DFT results

TlSH [Cmcm] by r2SCAN -> atomic volume 22.3 Å³/atom
Rh2CdGa [P4/mmm] by r2SCAN -> atomic volume 14.8 Å³/atom
NaZnAsS3 [P21/m] by r2SCAN+rVV10 -> atomic volume 21.3 Å³/atom
AuAgSc<sub>2</sub> [P4/mmm] by r2SCAN -> atomic volume 19.6 Å³/atom
Sn<sub>2</sub>PdIrSr [P4/nmm] by r2SCAN -> atomic volume 22.6 Å³/atom
CuNi<sub>14</sub>Ge [Amm2] by r2SCAN -> atomic volume 10.7 Å³/atom
VInFeF<sub>6</sub> [C2] by r2SCAN+U -> atomic volume 16.6 Å³/atom
GaCrMoC [P6<sub>3</sub>mc] by r2SCAN -> atomic volume 12.7 Å³/atom
Mn5Rh [Cmmm] by r2SCAN -> atomic volume 14.2 Å³/atom
Sr6Mg23 [Fm-3m] by r2SCAN -> atomic volume 28.5 Å³/atom; vs expt.: volume = 28.60 Å³/atom (diffraction)
RuCo<sub>7</sub> [Fm-3m] by r2SCAN -> atomic volume 11.4 Å³/atom
K<sub>2</sub>Se [Pnma] by r2SCAN+rVV10 -> atomic volume 33.2 Å³/atom; vs expt.: K2Se (Fm-3m): volume = 37.69 Å³/atom (diffraction)
Ni<sub>6</sub>MnW [P4/mmm] by r2SCAN -> atomic volume 11.4 Å³/atom
CdPF<sub>6</sub>Cl [P1] by r2SCAN+rVV10 -> atomic volume 14.0 Å³/atom
Ca2ScWO6 [P21/c] by r2SCAN+U -> atomic volume 12.1 Å³/atom
ordered Ba<sub>0.25</sub>Ca<sub>0.75</sub>Se [P4/mmm] by r2SCAN+rVV10 -> atomic volume 28.8 Å³/atom
Ga<sub>2</sub>Ca<sub>6</sub>O [P2<sub>1</sub>/c] by r2SCAN -> atomic volume 26.4 Å³/atom
Ta<sub>2</sub>PuO<sub>7</sub> [C2/m] by r2SCAN+U -> atomic volume 12.1 Å³/atom
Fr5Br4Cl [Immm] by r2SCAN+rVV10 -> atomic volume 48.8 Å³/atom
Cu<sub>2</sub>Ge<sub>3</sub>O<sub>8</sub> [C2/m] by r2SCAN+U -> atomic volume 10.3 Å³/atom
C<sub>22</sub>H<sub>10</sub>Br<sub>2</sub>F<sub>4</sub> [P-1] by r2SCAN+rVV10 -> atomic volume 11.1 Å³/atom; vs expt.: volume = 11.58 Å³/atom (150 K, diffraction)
PdSc<sub>2</sub>O [C2/m] by r2SCAN -> atomic volume 16.9 Å³/atom
Ni<sub>4</sub>SrB<sub>4</sub> [P4<sub>2</sub>/n] by r2SCAN -> atomic volume 10.8 Å³/atom
CuRh<sub>2</sub>Mg [C2/m] by r2SCAN -> atomic volume 13.8 Å³/atom
Ca2Pt3O8 [C2/m] by r2SCAN -> atomic volume 13.1 Å³/atom; vs expt.: Ca2Pt3O8 (R-3m): volume = 13.13 Å³/atom (diffraction)
TiIr6Al5 [Immm] by r2SCAN -> atomic volume 13.7 Å³/atom
K<sub>2</sub>BaS<sub>2</sub>O<sub>8</sub> [R-3m] by r2SCAN -> atomic volume 14.6 Å³/atom
ordered NiGa<sub>0.75</sub>Al<sub>0.25</sub> [R3] by r2SCAN -> atomic volume 12.2 Å³/atom
Co(H<sub>2</sub>SeO<sub>3</sub>)<sub>2</sub>Cl<sub>2</sub>·2H<sub>2</sub>O [P2<sub>1</sub>/c] by r2SCAN+U+rVV10 -> atomic volume 11.0 Å³/atom
CrGaF<sub>3</sub> [P-1] by r2SCAN+U+rVV10 -> atomic volume 14.9 Å³/atom
Pt [R-3m] by r2SCAN -> atomic volume 15.4 Å³/atom; vs expt.: Pt (Fm-3m): volume = 15.09 Å³/atom (diffraction)
VTl<sub>2</sub>Br<sub>4</sub>Cl<sub>2</sub> [C2/m] by r2SCAN+U+rVV10 -> atomic volume 27.7 Å³/atom